Calculated properties

compound & symmetry & functional & remark & result & measured \\
\hline
CoCuAl$_2$ & P4/mmm, tetragonal & SevenNet-0 (machine-learned potential) & - & arithmetic mean of the Voigt and Reuss shear moduli 35.03 GPa; Young's modulus (Voigt–Reuss–Hill average) 96.24 GPa; stiffness matrix element C11 169.6 GPa; stiffness matrix element C12 114.4 GPa; stiffness matrix element C13 111.1 GPa; stiffness matrix element C33 139.7 GPa & - \\
In$_{12}$P$_6$BiSb$_4$As & Cm, monoclinic & MACE-MPA-0 (machine-learned potential) & - & arithmetic mean of the Voigt and Reuss shear moduli 17.46 GPa; Young's modulus (Voigt–Reuss–Hill average) 46.74 GPa; highest Gamma-point phonon wavenumber of the calculated cell 287.5 cm^-1; mixing enthalpy with respect to Cm In$_6$P$_3$Sb$_2$As and Cm In$_6$P$_3$BiSb$_2$ 0.535 meV atom⁻¹; isotropic Poisson ratio (VRH) 0.339; longitudinal sound speed in the polycrystalline material 3.699 km/s & - \\
titanium bismuth iron oxide (TiBiFe2O6) & R3 & SevenNet-l3i5 (machine-learned potential) & not the ground state & arithmetic mean of the Voigt and Reuss shear moduli 30.99 GPa; Young's modulus (Voigt–Reuss–Hill average) 86.16 GPa; stiffness matrix element C11 224.6 GPa; stiffness matrix element C12 125.1 GPa; stiffness matrix element C13 89.47 GPa; stiffness matrix element C33 155.5 GPa & - \\
Sb$_4$Se$_3$Te$_3$ & C2/m, monoclinic & PET-OMat-S (machine-learned potential) & - & arithmetic mean of the Voigt and Reuss shear moduli 13.75 GPa; Young's modulus (Voigt–Reuss–Hill average) 32.70 GPa & - \\
Mg$_2$GeO$_4$ & I$\bar{4}$2d, tetragonal & MACE-MPA-0+D3(BJ) (machine-learned potential) & - & arithmetic mean of the Voigt and Reuss shear moduli 36.29 GPa; Young's modulus (Voigt–Reuss–Hill average) 94.83 GPa; stiffness matrix element C11 103.7 GPa; stiffness matrix element C12 76.27 GPa; stiffness matrix element C13 63.34 GPa; stiffness matrix element C33 121.8 GPa & Mg2GeO4 (spinel, Fd-3m): shear modulus 110 GPa (single crystal, 298 K) \\
Ga3Al2P3As2 & Cm & PBEsol & - & arithmetic mean of the Voigt and Reuss shear moduli 46.32 GPa; Young's modulus (Voigt–Reuss–Hill average) 116.4 GPa; isotropic Poisson ratio (VRH) 0.256; H$_V$ (empirical estimate) 6.994 GPa & - \\
Ga$_2$Al$_3$As$_4$Sb & R3m, rhombohedral & PBEsol & - & arithmetic mean of the Voigt and Reuss shear moduli 37.32 GPa; Young's modulus (Voigt–Reuss–Hill average) 94.14 GPa; stiffness matrix element C11 121.6 GPa; stiffness matrix element C12 39.82 GPa; stiffness matrix element C13 33.98 GPa; stiffness matrix element C33 133.2 GPa & - \\
BAlIn$_2$Sb$_2$As$_2$ & Amm2, orthorhombic & PET-OMAD-S (machine-learned potential) & - & arithmetic mean of the Voigt and Reuss shear moduli 27.19 GPa; Young's modulus (Voigt–Reuss–Hill average) 70.65 GPa; highest Gamma-point phonon wavenumber of the calculated cell 479.4 cm^-1; mixing enthalpy with respect to Amm2 BAl$_3$Sb$_2$As$_2$ and Amm2 BIn$_3$Sb$_2$As$_2$ -6.777 meV atom⁻¹; isotropic Poisson ratio (VRH) 0.299; H$_V$ (empirical estimate) 4.106 GPa & - \\
RuCoSi2 & P4/mmm & SevenNet-0 (machine-learned potential) & - & arithmetic mean of the Voigt and Reuss shear moduli 43.45 GPa; Young's modulus (Voigt–Reuss–Hill average) 121.8 GPa; stiffness matrix element C11 238.9 GPa; stiffness matrix element C12 164.6 GPa; stiffness matrix element C13 187.9 GPa; stiffness matrix element C33 349.1 GPa & - \\
Cs$_3$KPt$_2$C$_4$ & P3m1, trigonal & PBE & - & arithmetic mean of the Voigt and Reuss shear moduli 14.17 GPa; Young's modulus (Voigt–Reuss–Hill average) 37.36 GPa; highest Gamma-point phonon wavenumber of the calculated cell 1823 cm^-1 & - \\
InGa$_2$Al$_3$P$_6$ & Cm, monoclinic & PET-OMat-S (machine-learned potential) & - & arithmetic mean of the Voigt and Reuss shear moduli 43.79 GPa; Young's modulus (Voigt–Reuss–Hill average) 110.0 GPa; highest Gamma-point phonon wavenumber of the calculated cell 429.5 cm^-1 & - \\
CoCu$_2$ & I4/mmm, tetragonal & PET-OMat-S (machine-learned potential) & - & arithmetic mean of the Voigt and Reuss shear moduli 54.82 GPa; Young's modulus (Voigt–Reuss–Hill average) 147.6 GPa; stiffness matrix element C11 275.9 GPa; stiffness matrix element C12 78.78 GPa; stiffness matrix element C13 132.9 GPa; stiffness matrix element C33 201.7 GPa & - \\
ZB InP & - & r2SCAN & - & arithmetic mean of the Voigt and Reuss shear moduli 34.29 GPa; Young's modulus (Voigt–Reuss–Hill average) 88.12 GPa; stiffness matrix element C11 97.93 GPa; stiffness matrix element C12 53.45 GPa; stiffness matrix element C44 45.84 GPa; isotropic Poisson ratio (VRH) 0.285 & shear modulus 34.3 GPa (isotropic average of measured elastic constants), Young's modulus 89 GPa, C11 102.2 GPa (zinc-blende, single crystal, 298 K, average of three measurements, ultrasound velocity), C12 56.1 GPa (298 K), C44 44.2 GPa (zinc-blende, single crystal, 298 K, average of three measurements, ultrasound velocity), Poisson's ratio 0.369 (zincblende, single crystal, 300 K, stress and transverse strain within {111} plane, from measured elastic constants, ultrasonic wave velocities) \\
Y$_2$Fe$_3$CoB$_4$ & C222, orthorhombic & MACE-MPA-0 (machine-learned potential) & - & arithmetic mean of the Voigt and Reuss shear moduli 89.52 GPa; Young's modulus (Voigt–Reuss–Hill average) 222.3 GPa; highest Gamma-point phonon wavenumber of the calculated cell 532.7 cm^-1; mixing enthalpy with respect to I4/mmm YCo$_2$B$_2$ and I4/mmm YFe$_2$B$_2$ -5.793 meV atom⁻¹; isotropic Poisson ratio (VRH) 0.242; longitudinal sound speed in the polycrystalline material 6.588 km/s & - \\
In$_3$P$_2$Sb & Pm, monoclinic & PET-OMat-S (machine-learned potential) & - & arithmetic mean of the Voigt and Reuss shear moduli 26.19 GPa; Young's modulus (Voigt–Reuss–Hill average) 66.36 GPa; highest Gamma-point phonon wavenumber of the calculated cell 299.6 cm^-1 & - \\
Hf$_4$Zr$_2$C$_5$N & Pm, monoclinic & PET-OMat-S (machine-learned potential) & - & arithmetic mean of the Voigt and Reuss shear moduli 170.1 GPa; Young's modulus (Voigt–Reuss–Hill average) 410.3 GPa; highest Gamma-point phonon wavenumber of the calculated cell 648.3 cm^-1; mixing enthalpy with respect to P2/m Hf$_2$ZrN$_3$ and P2/m Hf$_2$ZrC$_3$ -43.48 meV atom⁻¹; isotropic Poisson ratio (VRH) 0.206; longitudinal sound speed in the polycrystalline material 6.559 km/s & - \\
HfTiN$_2$Cl$_2$ & P2$_1$/m, monoclinic & PBE+D3(BJ) & - & arithmetic mean of the Voigt and Reuss shear moduli 33.61 GPa; Young's modulus (Voigt–Reuss–Hill average) 80.71 GPa; isotropic Poisson ratio (VRH) 0.201 & - \\
Hf2CoNi2PtSi4 & Cm & PET-OMat-S (machine-learned potential) & - & arithmetic mean of the Voigt and Reuss shear moduli 71.22 GPa; Young's modulus (Voigt–Reuss–Hill average) 188.4 GPa; highest Gamma-point phonon wavenumber of the calculated cell 523.4 cm^-1; mixing enthalpy with respect to Cm Hf$_2$CoNi$_3$Si$_4$ and Cm Hf$_2$CoPt$_3$Si$_4$ -3.611 meV atom⁻¹ & - \\
CoPtCu & P3m1 & SevenNet-l3i5 (machine-learned potential) & - & arithmetic mean of the Voigt and Reuss shear moduli 68.94 GPa; Young's modulus (Voigt–Reuss–Hill average) 190.0 GPa; stiffness matrix element C11 394.0 GPa; stiffness matrix element C12 217.2 GPa; stiffness matrix element C13 188.8 GPa; stiffness matrix element C33 363.6 GPa & - \\
Sc$_2$GaAl$_2$N$_5$ & Imm2, orthorhombic & PET-OMat-S (machine-learned potential) & - & arithmetic mean of the Voigt and Reuss shear moduli 70.67 GPa; Young's modulus (Voigt–Reuss–Hill average) 184.5 GPa; highest Gamma-point phonon wavenumber of the calculated cell 705.4 cm^-1; isotropic Poisson ratio (VRH) 0.305; longitudinal sound speed in the polycrystalline material 8.143 km/s; aggregate shear-wave velocity V$_S$ 4.311 km/s & - \\
Bi$_2$Sb$_2$SSe$_5$ & C2/m, monoclinic & PET-MAD-S 1.6+D3(BJ) (machine-learned potential) & - & arithmetic mean of the Voigt and Reuss shear moduli 21.41 GPa; Young's modulus (Voigt–Reuss–Hill average) 54.00 GPa; highest Gamma-point phonon wavenumber of the calculated cell 202.8 cm^-1; isotropic Poisson ratio (VRH) 0.261 & - \\
MgCdO$_2$ & P4/mmm, tetragonal & rSCAN & - & arithmetic mean of the Voigt and Reuss shear moduli 76.46 GPa; Young's modulus (Voigt–Reuss–Hill average) 197.4 GPa; mixing enthalpy with respect to Fm$\bar{3}$m CdO and Fm$\bar{3}$m MgO 168.9 meV atom⁻¹; isotropic Poisson ratio (VRH) 0.291; longitudinal sound speed in the polycrystalline material 6.548 km/s; aggregate shear-wave velocity V$_S$ 3.555 km/s & - \\
Zr$_2$GaBi & Amm2, orthorhombic & PET-OMAD-S (machine-learned potential) & - & arithmetic mean of the Voigt and Reuss shear moduli 36.11 GPa; Young's modulus (Voigt–Reuss–Hill average) 96.66 GPa; isotropic Poisson ratio (VRH) 0.338; longitudinal sound speed in the polycrystalline material 4.077 km/s; aggregate shear-wave velocity V$_S$ 2.015 km/s; elastic Debye temperature θ$_D$ 242.1 K & - \\
Hg$_2$In$_3$GaSe$_8$ & C2, monoclinic & PET-OMat-S (machine-learned potential) & - & arithmetic mean of the Voigt and Reuss shear moduli 14.17 GPa; Young's modulus (Voigt–Reuss–Hill average) 35.85 GPa; highest Gamma-point phonon wavenumber of the calculated cell 229.7 cm^-1; mixing enthalpy with respect to I$\bar{4}$ HgIn$_2$Se$_4$ and I$\bar{4}$ HgGa$_2$Se$_4$ 1.764 meV atom⁻¹; isotropic Poisson ratio (VRH) 0.266; longitudinal sound speed in the polycrystalline material 2.781 km/s & - \\
Pb4TeSe3 & R3m & PET-MAD-S 1.6 (machine-learned potential) & - & arithmetic mean of the Voigt and Reuss shear moduli 10.43 GPa; Young's modulus (Voigt–Reuss–Hill average) 26.81 GPa; stiffness matrix element C11 33.61 GPa; stiffness matrix element C12 13.42 GPa; stiffness matrix element C13 15.52 GPa; stiffness matrix element C33 31.40 GPa & - \\
Li$_4$Mg & C2/m, monoclinic & SevenNet-0 (machine-learned potential) & - & arithmetic mean of the Voigt and Reuss shear moduli 7.96 GPa; Young's modulus (Voigt–Reuss–Hill average) 20.85 GPa & Li4Mg (alloy, Im-3m): shear modulus 6.6 GPa (298 K, Hill average of elastic constants measured by nanoindentation), Young's modulus 17.8 GPa (298 K, Hill average of elastic constants measured by nanoindentation) \\
Sn$_2$SiGeSe$_8$ & P$\bar{1}$, triclinic & MACE-MPA-0 (machine-learned potential) & - & arithmetic mean of the Voigt and Reuss shear moduli 15.96 GPa; Young's modulus (Voigt–Reuss–Hill average) 42.52 GPa; highest Gamma-point phonon wavenumber of the calculated cell 304.8 cm^-1; isotropic Poisson ratio (VRH) 0.332; longitudinal sound speed in the polycrystalline material 3.513 km/s; aggregate shear-wave velocity V$_S$ 1.761 km/s & - \\
CsKAg$_4$Cl$_4$IBr & Pm, monoclinic & PET-OMat-S+D3(BJ) (machine-learned potential) & doubtful: it relaxed to a cell whose proportions differ from the given one's by over 8% & arithmetic mean of the Voigt and Reuss shear moduli 4.99 GPa; Young's modulus (Voigt–Reuss–Hill average) 13.31 GPa; highest Gamma-point phonon wavenumber of the calculated cell 223.0 cm^-1; mixing enthalpy with respect to Pm Cs$_2$Ag$_4$Cl$_4$IBr and Pm K$_2$Ag$_4$Cl$_4$IBr 3.594 meV atom⁻¹; isotropic Poisson ratio (VRH) 0.334; longitudinal sound speed in the polycrystalline material 2.112 km/s & - \\
Sc$_4$InN$_5$ & I4/mmm, tetragonal & PET-OMat-S+D3(BJ) (machine-learned potential) & - & arithmetic mean of the Voigt and Reuss shear moduli 138.6 GPa; Young's modulus (Voigt–Reuss–Hill average) 336.5 GPa; stiffness matrix element C11 401.7 GPa; stiffness matrix element C12 84.63 GPa; stiffness matrix element C13 110.2 GPa; stiffness matrix element C33 350.8 GPa & - \\
Cd$_4$HgTe$_3$Se$_2$ & Imm2, orthorhombic & Stillinger-Weber (force field) & - & arithmetic mean of the Voigt and Reuss shear moduli 21.68 GPa; Young's modulus (Voigt–Reuss–Hill average) 56.27 GPa; highest Gamma-point phonon wavenumber of the calculated cell 233.7 cm^-1; mixing enthalpy with respect to Imm2 Cd$_4$HgTe$_5$ and Imm2 Cd$_4$HgSe$_5$ 13.95 meV atom⁻¹; isotropic Poisson ratio (VRH) 0.297; longitudinal sound speed in the polycrystalline material 3.454 km/s & - \\
SnGeSi$_2$O$_8$ & P$\bar{1}$, triclinic & MACE-MPA-0 (machine-learned potential) & - & arithmetic mean of the Voigt and Reuss shear moduli 145.6 GPa; Young's modulus (Voigt–Reuss–Hill average) 361.5 GPa; highest Gamma-point phonon wavenumber of the calculated cell 832.2 cm^-1; mixing enthalpy with respect to P21/c GeSiO$_4$ and P21/c SnSiO$_4$ 21.91 meV atom⁻¹; isotropic Poisson ratio (VRH) 0.241; longitudinal sound speed in the polycrystalline material 8.835 km/s & - \\
In$_2$Ga$_2$AlAs$_5$ & R3m, rhombohedral & PET-OMAD-S (machine-learned potential) & - & arithmetic mean of the Voigt and Reuss shear moduli 30.19 GPa; Young's modulus (Voigt–Reuss–Hill average) 77.37 GPa; stiffness matrix element C11 104.9 GPa; stiffness matrix element C12 38.94 GPa; stiffness matrix element C13 31.63 GPa; stiffness matrix element C33 116.9 GPa & - \\